Simulation summary

## CaCd2Sb2 [P-3m1]
DFT (PBEsol) results
lattice constant a: 4.639 Å
lattice constant c: 7.491 Å
density: 6.047 g/cm³
mean distance to the nearest neighbour: 2.931 Å
mean distance from Ca to its 6 nearest neighbours: 3.205 Å
experiment: a = 4.649, c = 7.597 Å (diffraction)

## TaWMo2P4 [Pmm2], B substituting for P (next to 2 Mo and 4 Ta), 25% B
r2SCAN meta-GGA results
lattice constant a: 3.157 Å
lattice constant b: 3.207 Å
lattice constant c: 11.08 Å
mean distance from the doped site to its 6 nearest neighbours: 2.365 Å
change in volume per atom: -5.180 %

## GaAl2Sb2As [Imm2]
r2SCAN meta-GGA results
lattice constant a: 4.255 Å
lattice constant b: 12.74 Å
lattice constant c: 5.996 Å
density: 4.518 g/cm³
mean distance to the nearest neighbour: 2.536 Å
shortest distance between two atoms: 2.462 Å

## Li2MnFeV2O8 [C2/m]
DFT (PBEsol) results
lattice constant a: 8.488 Å
lattice constant b: 5.709 Å
lattice constant c: 6.189 Å

## lanthanum zirconate pyrochlore
DFT (PBE) results
lattice constant a: 10.86 Å
experiment: a = 10.793 Å (298 K)

## shandite-type Co3Pb2S2, Al replacing Pb (Al_{Pb}) (8-fold site), x_Al = 25%
r2SCAN meta-GGA results
lattice constant a: 5.354 Å
lattice constant c: 13.85 Å
mean distance from the doped site to its 8 nearest neighbours: 2.766 Å
change in volume per atom: -5.840 %

## InSb3Te6, 2D form
DFT (PBEsol) results
lattice constant a: 4.230 Å
lattice constant b: 7.267 Å
height between the outermost atoms: 7.284 Å

## HfTi2N3 [P2/m], C replacing N (C_{N}) (site 4 of 4), 1-in-12 replacement
DFT (PBE) results
lattice constant a: 5.359 Å
lattice constant b: 3.101 Å
lattice constant c: 7.554 Å
mean distance from the doped site to its 6 nearest neighbours: 2.154 Å
change in volume per atom: 0.602 %

## In4Te2SeS [P3m1]
PBE+D3(BJ) results
lattice constant a: 4.145 Å
lattice constant c: 16.99 Å

## tungsten(VI) oxide (WO3) [P-421m]
DFT (PBEsol) results
lattice constant a: 7.572 Å
lattice constant c: 3.878 Å

## GST124 (GeSb2Te4), Cd replacing Sb (Cd_{Sb}) (site 1 of 2) in a sheet, 1-in-8 replacement
DFT (PBEsol) results
lattice constant a: 4.181 Å
height between the outermost atoms: 10.91 Å
mean distance from the doped site to its 6 nearest neighbours: 3.001 Å
change in area per atom: -0.434 %

## body-centered cubic niobium, substitutional Mn (Mn_{Nb}), x_Mn = 6.25%
DFT-LDA results
lattice constant a: 3.216 Å
mean distance from the doped site to its 8 nearest neighbours: 2.733 Å
change in volume per atom: -2.742 %

## silicon carbide (SiC) [Imm2]
DFT (PBE) results
lattice constant a: 2.923 Å
lattice constant b: 3.123 Å
lattice constant c: 14.16 Å

## tetradymite-type Bi2Se2Te, As replacing Se (As_{Se}), x_As = 25%
PBE+D3(BJ) results
lattice constant a: 4.187 Å
mean distance from the doped site to its 3 nearest neighbours: 2.823 Å
change in volume per atom: -2.263 %

## ditantalum nitride (Ta2N) [P-3m1]
DFT (PBE) results
lattice constant a: 3.104 Å
lattice constant c: 4.881 Å
density: 15.32 g/cm³
mean distance to the nearest neighbour: 2.180 Å
shortest distance between two atoms: 2.180 Å
experiment: a = 3.048, c = 4.918 Å (Mo2C type, pseudohexagonal); Ta2N (hexagonal): density 15.78 g/cm³

## Ta3AlC2 MAX phase, W replacing Ta (W_{Ta}) (6-fold site), 1-in-24 replacement
DFT (PBEsol) results
lattice constant a: 3.075 Å
lattice constant c: 19.11 Å
mean distance from the doped site to its 6 nearest neighbours: 2.185 Å
change in volume per atom: -0.232 %

## Ta2NbGe6 [C222]
DFT (PBE) results
lattice constant a: 5.003 Å
lattice constant b: 8.664 Å
lattice constant c: 6.816 Å
density: 10.01 g/cm³
mean distance to the nearest neighbour: 2.686 Å
shortest distance between two atoms: 2.680 Å

## thallium tetrafluoroaluminate (TlAlF4) [P4/mmm], O replacing F (O_{F}) (1-fold site), x_O = 12.5%
DFT (PBEsol) results
lattice constant a: 3.620 Å
lattice constant c: 6.329 Å
mean distance from the doped site to its nearest neighbour: 1.898 Å
change in volume per atom: -1.662 %

## GaAl3N4 [Cm], Cd replacing Ga (Cd_{Ga}) (site 1 of 2), 1-in-4 replacement
r2SCAN meta-GGA results
lattice constant a: 10.17 Å
lattice constant b: 6.272 Å
lattice constant c: 7.454 Å
mean distance from the doped site to its 4 nearest neighbours: 2.180 Å
change in volume per atom: 2.433 %

## diamond cubic silicon, substitutional Al (Al_{Si}), x_Al = 3.12%
DFT (PBEsol) results
lattice constant a: 5.454 Å
mean distance from the doped site to its 4 nearest neighbours: 2.427 Å
change in volume per atom: 0.769 %

## HfZr [P-6m2], Ta substituting for Zr, under +2% of biaxial strain in the (0001) plane, 1 in 18
DFT (PBEsol) results
lattice constant a: 3.232 Å
lattice constant c: 4.973 Å
mean distance from the doped site to its 12 nearest neighbours: 3.131 Å
change in volume per atom: -0.403 %

## CdO [P42/mnm], Ga substituting for Cd, 1 in 16
r2SCAN meta-GGA results
lattice constant a: 6.060 Å
lattice constant c: 3.627 Å
mean distance from the doped site to its 4 nearest neighbours: 1.877 Å
change in volume per atom: -1.934 %

## GeSi3 [R3m], Sb replacing Ge (Sb_{Ge}), 1-in-7 replacement
DFT (PBEsol) results
lattice constant a: 3.891 Å
lattice constant c: 19.14 Å
mean distance from the doped site to its 4 nearest neighbours: 2.573 Å
change in volume per atom: 1.361 %

## Hf2IrPtSi2 [Pmc21], Au substituting for Pt, 1 in 4
DFT (PBEsol) results
lattice constant a: 3.869 Å
lattice constant b: 7.470 Å
lattice constant c: 6.510 Å
mean distance from the doped site to its 4 nearest neighbours: 2.536 Å
change in volume per atom: 0.551 %